Formula  Space group  System  Functional  Result  expt.
BiSbSe2Te  -  2D sheet, two layers, parallel, Se over Se  r2SCAN+D3(BJ)  lattice parameter a 4.153 angstrom; mean distance to the closest neighbouring atom 2.896 angstrom; thickness between the outermost atoms 18.10 angstrom; center-to-center interlayer distance 10.88 angstrom  -
HfN2Ti  C2/m  -  r²SCAN  lattice parameter a 10.28 angstrom; lattice parameter b 3.107 angstrom; c 5.411 angstrom; calculated density 9.922 g cm⁻³; mean distance to the closest neighbouring atom 2.152 angstrom; interaxial angle β in the conventional cell 99.97 deg  -
AsMgNa  P4/nmm  -  GGA-PBEsol  lattice parameter a 4.376 angstrom; c 7.119 angstrom; calculated density 2.978 g cm⁻³; mean distance to the closest neighbouring atom 2.775 angstrom; mean As–neighbor distance (9 nearest neighbors) 2.974 angstrom  a = 4.422, c = 7.138 Å (diffraction)
GeSb2Te4  -  2D sheet  rev-vdW-DF2  lattice parameter a 4.236 angstrom; mean distance to the closest neighbouring atom 2.981 angstrom; thickness between the outermost atoms 11.14 angstrom  -